intermetallic RuAl$_2$ (space group I4/mmm), -0.5% [100] uniaxial strain / DFT-PBE (remark: without LO-TO splitting) / highest-frequency Γ mode without LO–TO splitting 439 cm⁻¹
WC-type MoN, ε$_{biax}$ = +3% in the (0001) plane / DFT-PBEsol (remark: without LO-TO splitting) / highest-frequency Γ mode without LO–TO splitting 470 cm⁻¹
gallium vanadium oxide (GaVO$_4$) (space group I$\bar{4}$m2) / PET-OMAD-S (machine-learned potential) (remark: without LO-TO splitting) / highest-frequency Γ mode without LO–TO splitting 696 cm⁻¹
WSiC$_2$ (space group R3m) / PET-OMat-S (machine-learned potential) (remark: without LO-TO splitting) / highest-frequency Γ mode without LO–TO splitting 760 cm⁻¹
ZnSiN$_2$ (space group P3m1), ε$_{biax}$ = +1.5% in the (0001) plane / DFT-PBEsol (remark: without LO-TO splitting) / highest-frequency Γ mode without LO–TO splitting 982 cm⁻¹
cubic ScN, [001], [110] shear strain component = +1.5% / PET-OMAD-S (machine-learned potential) (remark: without LO-TO splitting) / highest-frequency Γ mode without LO–TO splitting 346 cm⁻¹ [expt.: ScN (Fm-3m): highest zone-centre phonon 340.7 cm⁻¹ (film, spectroscopic ellipsometry)]
2H-Si, ε$_{biax}$ = +0.5% in the (10$\bar{1}$0) plane / DFT-PBEsol (remark: without LO-TO splitting) / highest-frequency Γ mode without LO–TO splitting 501 cm⁻¹ [expt.: unstrained Si (4-layer polytype, P63/mmc): highest zone-centre phonon 516 cm⁻¹ (powder, Raman at room temperature)]
molybdenum selenide (MoSe$_2$), 2D form / DFT-PBEsol (remark: without LO-TO splitting) / highest-frequency Γ mode without LO–TO splitting 355 cm⁻¹
RuNi3Ge2Si2 (space group Pm) / PET-OMat-S (machine-learned potential) (remark: without LO-TO splitting) / highest-frequency Γ mode without LO–TO splitting 396 cm⁻¹
MgI2 (space group R-3m), -1.5% biaxial strain in the (0001) plane / PBE+D3(BJ) (remark: without LO-TO splitting) / highest-frequency Γ mode without LO–TO splitting 277 cm⁻¹
anatase TiO$_2$, +1% [001] uniaxial strain / DFT (LDA) (remark: without LO-TO splitting) / highest-frequency Γ mode without LO–TO splitting 647 cm⁻¹ [expt.: unstrained TiO2 (anatase, I41/amd): highest zone-centre phonon 639 cm⁻¹ (powder, Raman)]
Fe3Co2Ni (space group P4/mmm) / EAM (force field) (remark: without LO-TO splitting) / highest-frequency Γ mode without LO–TO splitting 282 cm⁻¹
strontium gallium niobium nitride (Sr$_2$GaNbN$_4$) (space group P4mm) / PET-OMat-S (machine-learned potential) (remark: without LO-TO splitting) / highest-frequency Γ mode without LO–TO splitting 789 cm⁻¹
B2 NiAl (space group Pm$\bar{3}$m) / DFT (LDA) (remark: without LO-TO splitting) / highest-frequency Γ mode without LO–TO splitting 310 cm⁻¹
iridium silicide (IrSi$_2$) (space group Fm$\bar{3}$m), -1.2% [001] uniaxial strain / PET-OMAD-S (machine-learned potential) (remark: without LO-TO splitting) / highest-frequency Γ mode without LO–TO splitting 314 cm⁻¹
calcium niobium oxide (CaNbO$_3$) (space group Pm$\bar{3}$m), P = 20 GPa / DFT-PBEsol (remark: without LO-TO splitting) / highest-frequency Γ mode without LO–TO splitting 804 cm⁻¹
HfTa2TiSi4 (space group Pmmm) / PET-OMat-S (machine-learned potential) (remark: without LO-TO splitting) / highest-frequency Γ mode without LO–TO splitting 382 cm⁻¹
B2 WMo, -4.5% [111] uniaxial strain / PET-OMAD-S (machine-learned potential) (remark: without LO-TO splitting) / highest-frequency Γ mode without LO–TO splitting 213 cm⁻¹
lithium bismuth chloride (LiBiCl$_6$) (space group R$\bar{3}$), +2% uniaxial deformation along [0001], cell otherwise fixed / DFT-PBEsol (remark: without LO-TO splitting) / highest-frequency Γ mode without LO–TO splitting 265 cm⁻¹
In$_2$AlAsSb$_2$ (space group P3m1), ε$_{biax}$ = +1% in the (0001) plane / DFT-r2SCAN (remark: without LO-TO splitting) / highest-frequency Γ mode without LO–TO splitting 316 cm⁻¹
YBiV2O8 (space group I-4) / MACE-MPA-0 (machine-learned potential) (remark: without LO-TO splitting) / highest-frequency Γ mode without LO–TO splitting 800 cm⁻¹
1T-HfSe$_2$, -1.5% uniaxial deformation along [11$\bar{2}$0], cell otherwise fixed / rev-vdW-DF2 (remark: without LO-TO splitting) / highest-frequency Γ mode without LO–TO splitting 227 cm⁻¹
Pb$_4$SSe$_2$Te (space group P3m1) / DFT-PBEsol (remark: without LO-TO splitting) / highest-frequency Γ mode without LO–TO splitting 197 cm⁻¹
Sn$_2$GeSi (space group R3m) / PET-OMAD-S (machine-learned potential) (remark: without LO-TO splitting) / highest-frequency Γ mode without LO–TO splitting 322 cm⁻¹
hafnium titanium sulfide (HfTiS$_4$) (space group P$\bar{3}$m1), ε$_{biax}$ = +1% in the (0001) plane / rev-vdW-DF2 (remark: without LO-TO splitting) / highest-frequency Γ mode without LO–TO splitting 341 cm⁻¹
CoSbS (space group P2$_1$3) / MACE-MPA-0+D3(BJ) (machine-learned potential) (remark: without LO-TO splitting) / highest-frequency Γ mode without LO–TO splitting 329 cm⁻¹
inverse Heusler Mn$_2$CoAl (space group F$\bar{4}$3m), +2.4% biaxial strain parallel to (001), zero out-of-plane strain / MACE-MPA-0 (machine-learned potential) (remark: without LO-TO splitting) / highest-frequency Γ mode without LO–TO splitting 256 cm⁻¹
alpha-Ga$_2$O$_3$ (space group R$\bar{3}$c), ε$_{biax}$ = -1.2% in the (0001) plane / DFT-PBEsol (remark: without LO-TO splitting) / highest-frequency Γ mode without LO–TO splitting 688 cm⁻¹ [expt.: Ga2O3 (corundum, R-3c): highest zone-centre phonon 686.7 cm⁻¹ (film, Raman scattering)]
intermetallic Ni$_2$AuSn (space group Fm$\bar{3}$m) / DFT-PBEsol (remark: without LO-TO splitting) / highest-frequency Γ mode without LO–TO splitting 199 cm⁻¹
Cd5HgSe6 (space group P3m1) / PET-OMat-S (machine-learned potential) (remark: without LO-TO splitting) / highest-frequency Γ mode without LO–TO splitting 183 cm⁻¹
GeSiO$_4$ (space group Cmmm), [010], [100] shear strain component = +4.5% / DFT-PBE (remark: without LO-TO splitting) / highest-frequency Γ mode without LO–TO splitting 843 cm⁻¹
SiGe$_5$ (space group I$\bar{4}$m2), P = 1.5 GPa / DFT-PBEsol (remark: without LO-TO splitting) / highest-frequency Γ mode without LO–TO splitting 401 cm⁻¹